Computed values

formula; symmetry; functional; mean atomic volume [Å³ per atom]; observed
scandium monotelluride; P6_3mc, #186; PET-OMAD-S (machine-learned potential); 32.4; ScTe (P63/mmc): volume 24.71 Å³/atom (293 K, diffraction)